Computed values

[LDA] Cr3InN4 [Pm-3m] (remark: not the ground state): volume = 9.5 Å³ per atom
[WC] Au2O3I [No. 166]: volume = 17.0 Å³ per atom
[PW91] silicon [No. 206]: volume = 18.5 Å³ per atom [experiment: volume = 18.26 Å³/atom (diffraction)]
[r²SCAN] TaNbC [P3m1], +1.5% biaxial strain in the (10-10) plane: volume = 14.2 Å³ per atom
[MACE-MPA-0 (machine-learned potential)] Ge2HfSnO6 [No. 123]: volume = 13.6 Å³ per atom
[GGA-PBE] TaNbO5 [Pm], at 4.5 GPa: volume = 13.8 Å³ per atom
[PET-MAD-S 1.6 (machine-learned potential)] Zr3GeO8 [No. 121], +2% uniaxial strain along [110]: volume = 11.1 Å³ per atom [experiment: unstrained Zr3GeO8 (I-42m): volume = 10.91 Å³/atom (diffraction)]
[GGA-PBEsol] alpha-potassium bifluoride [No. 140], -1.5% uniaxial strain along [110]: volume = 13.2 Å³ per atom [experiment: unstrained KHF2 (I4/mcm): volume = 13.68 Å³/atom (diffraction)]
[PET-OMAD-S (machine-learned potential)] VW3 [Cmmm]: volume = 15.1 Å³ per atom
[MEAM (force field)] Y [R-3m], at 6 GPa: volume = 29.9 Å³ per atom [experiment: Y (P63/mmc) at ambient pressure: volume = 33.18 Å³/atom (diffraction)]
[LDA] Ge2SiC [No. 187]: volume = 18.6 Å³ per atom
[GGA-PBE] Ti2CCd MAX phase: volume = 15.2 Å³ per atom